DFT results

| compound | space group | functional | result | experimental value |
|---|---|---|---|---|
| α-PbAlO(BO3) | - | HSE06 with spin-orbit coupling where it matters, at 300 K | electron density-of-states effective mass (HSE06) 3.22 m_0 | - |
| brizziite (sodium antimonate) | - | r2SCAN+rVV10 | average volume per atom 13 Å³/atom | volume = 12.92 Å³/atom (diffraction) |
| BaLaAgTe3 (130) surface | Cmcm | r²SCAN | surface energy per unit area 0.4 J m-2 | - |
| Bi24WSb7Te48 | Cm | r2SCAN+rVV10 | incompressibility 25 GPa | - |